Calculated properties

Calculations on S replacing O (S$_{O}$) (site 1 of 3) in Al$_{5}$BaO$_{9}$ (P6$_{3}$/mmc) (1 in 18) with GGA-PBEsol (remark: doubtful) yield a DOS within ~0.4 eV of E$_{F}$ of 0.356 states/eV per atom.

With r2SCAN+rVV10, we obtain for Pt$_{3}$Se$_{4}$Te$_{2}$(010) (C2/m) (5.8 Å film) a DOS within ~0.2 eV of E$_{F}$ of 0.594 states/eV per atom.

Calculations on a (110) slab of InAs (about 9 Å thick, with Sb for the outermost As) with GGA-PBEsol yield a conduction band minimum below the vacuum level of 3.85 eV.

Calculations on Pb replacing Ag (Pb$_{Ag}$) in chalcopyrite InAgS$_{2}$ (I$\bar{4}$2d) (1 in 8) with r²SCAN yield a unit cell dimension a of 5.972 Å, a lattice parameter c of 11.42 Å, an average of the 4 shortest interatomic distances from the doping site of 2.833 Å and a relative change in volume per atom of 3.502 %.

With GGA-PBE, we obtain for the (100) surface of Ti2SiGe3 (C2) (4.3 Å film) a nearest-neighbor distance averaged over all atoms of 2.578 Å, a geometric slab thickness excluding atomic radii of 3.035 Å and a minimum nearest-neighbour distance of 2.566 Å.

With GGA-PBEsol, we obtain for AlGaNAs(11$\bar{2}$0) (P3m1) (3.6 Å film) an ionisation energy of 5.52 eV.

Calculations on In replacing Al (In$_{Al}$) in 3R-AlAgO$_{2}$ (1 in 7) with GGA-PBEsol (remark: doubtful: it includes the strain energy of another functional's geometry) yield a ΔE$_{sub}$ of 4.44 eV.

Calculations on a neutral Ga vacancy in Sr2GaVO6 (Fm-3m) (40-atom cell) with GGA-PBEsol (remark: doubtful: the moment doesn't fit the electron count, so bands are partly filled on this k-mesh) yield a net spin magnetic moment per cell of 2.334 μB and a maximum site-projected spin moment of 0.222 μB.

Calculations on BiNaO$_{2}$ (I4$_{1}$/amd) with r²SCAN yield an average volume per atom of 14.7 Å³ per atom. As measured, BiNaO2 (C2/c) has a volume of 15.60 Å³/atom (diffraction).

Calculations on Ga replacing Ge (Ga$_{Ge}$) in GeSb$_{2}$Se$_{4}$ (R3m) (1 in 4) with rVV10 yield a unit cell dimension a of 4.098 Å, a lattice parameter c of 39.68 Å, an average of the 3 shortest interatomic distances from the doping site of 2.465 Å and a relative change in volume per atom of 0.970 %.

With DFT-LDA, we obtain for TiWSi$_{2}$(010) (P$\bar{6}$m2) (7.4 Å film) (remark: doubtful: it includes the strain energy of another functional's geometry) a surface energy σ of 2.50 J/m2.

With GGA-PBEsol, we obtain for the (11-20) surface of Sc2V (P-6m2) (9.4 Å film) a calculated energy band gap of 0.00 eV.

Calculations on a freestanding sheet of matlockite-type BiOCl (2 layers) with HSE06@PBE yield a conduction band minimum below the vacuum level of 4.54 eV.

With GGA-PBE, we obtain for ZrTiN2 (C2/m) a DOS within ~0.4 eV of E$_{F}$ of 0.402 states/eV per atom.

With HSE06@PBE, we obtain for the (001) surface of MgTa2O6 (P42/mnm) (18.5 Å film) an ionisation energy of 8.80 eV.

With r2SCAN+D4, we obtain for gamma-GaSe a formation energy of -0.68 eV per atom. In experiments on GaSe (P-6m2), the formation enthalpy is -159 kJ/mol (298 K).

Calculations on Zn$_{2}$CaSb$_{2}$ (P$\bar{3}$m1) with DFT-LDA yield an average volume per atom of 23.9 Å³ per atom. In the lab, it shows a volume of 25.50 Å³/atom (diffraction).

With r²SCAN, we obtain for N replacing O (N$_{O}$) in NbLiO$_{2}$ (P6$_{3}$/mmc) (1 in 16) a ΔE$_{sub}$ of 3.25 eV.

With MACE-MPA-0 (machine-learned potential), we obtain for ordered AuAl$_{0.5}$Ga$_{1.5}$ (Pn$\bar{3}$m) an isotropic shear modulus μ (Hill approximation) of 19.99 GPa, a modulus of elasticity (Hill average) of 55.18 GPa, a highest Gamma-point phonon wavenumber of the calculated cell of 231.2 1/cm, a formation energy referenced to the Fm$\bar{3}$m phases of AuAl$_{2}$ and AuGa$_{2}$ of 8.022 meV/atom, a Poisson's ratio (Hill) of 0.380 and an aggregate compressional wave velocity V$_{P}$ of 3.396 km/s.

Calculations on MoW$_{2}$S$_{6}$ (Cm) with PBE+D3(BJ) yield a formation energy of -0.98 eV per atom.

With HSE, we obtain for As replacing P (As$_{P}$) (3-fold site) in Au$_{2}$P$_{3}$ (C2/m) (1 in 18) a calculated HOMO-LUMO energy gap ΔE$_{HL}$ of 0.103 eV.

With r²SCAN, we obtain for alpha-Rh$_{2}$O$_{3}$ a calculated minimum direct band gap of 1.219 eV. In experiments on Rh2O3 (III, Pbca), the band gap is 1.2 eV.

With GGA-PBE, we obtain for ordered PbTe$_{0.25}$Se$_{0.75}$ (R3m) an isotropic shear modulus μ (Hill approximation) of 13.40 GPa, a modulus of elasticity (Hill average) of 35.09 GPa, a C$_{11}$ of 60.78 GPa, a C$_{12}$ of 22.40 GPa, a C$_{13}$ of 20.78 GPa and a C$_{33}$ of 35.85 GPa.

With GGA-PBE, we obtain for bcc V(311) (5.0 Å film) a DOS within ~0.2 eV of E$_{F}$ of 1.773 states/eV per atom.